HSE06 run on In3Au4 (space group I4/mmm, no. 139) finished: E_form = -0.2 eV atom⁻¹
HSE06 run on Ru3Zr5 (space group P4/mmm, no. 123), -2.25% uniaxial strain along [110], other dimensions held finished: D(E) averaged from about 0.2 eV below to about 0.2 eV above E_F = 0.517 states/eV per atom, strain-induced change in total energy = 8.081 meV/atom, uniaxial stress (tension positive) = -6.372 GPa
PBEsol run on ordered GaSb0.75As0.25 (space group P3m1, no. 156) finished: mean atomic volume = 27 A^3/atom
PBEsol+D3(BJ) run on MgO2 (space group Pa-3), -0.5% biaxial strain in the (001) plane finished: static k value = 6
PBEsol run on V2Zn3O8 (space group P-1, no. 2) finished: polycrystalline transverse sound velocity = 2.545 km s⁻¹, θ_D^el = 367.7 K
HSE06+D3(BJ) run on 1T-TiTe2 (space group P-3m1, no. 164) finished: D(E) averaged from about 0.2 eV below to about 0.2 eV above E_F = 0.321 states/eV per atom, Fermi-surface average of v_F = 5.436 10⁵ m/s
PET-MAD-S 1.6 (machine-learned potential) run on thortveitite-type In2Si2O7, -1% uniaxial strain along [001] finished: mean atomic volume = 12 A^3/atom [experimental value: unstrained In2Si2O7 (C2/m): volume = 11.89 Å³/atom (300 K, diffraction)]
PET-OMat-S+D3(BJ) (machine-learned potential) run on ordered CuScS0.5Te1.5 (space group C2, no. 5) finished: mean atomic volume = 22 A^3/atom